Computed values

Compound & Space group & Theory & Result & experiment \\
\hline
L21 Ru2MnGa & - & HSE06+D3 & site-resolved spin magnetic moment of Mn 3.49 μ_B & - \\
Lu & P63/mmc & DFT-PBEsol & average volume per atom 27.5 Å^3/atom & volume 29.50 Å³/atom (diffraction) \\
zinc-blende GaSb & F-43m & DFT-PBE & longitudinal sound velocity 3.97 km s⁻¹; S-wave velocity V_S 2.35 km s⁻¹; Debye temperature θ_D 248 K & longitudinal speed of sound 4.3 km/s, transverse speed of sound 2.52 km/s, Debye temperature 269 K (zincblende, calorimetric, low-temperature limit) \\
Ba4 O10 Ru3 & #64 & MS2 & average volume per atom 14.7 Å^3/atom & - \\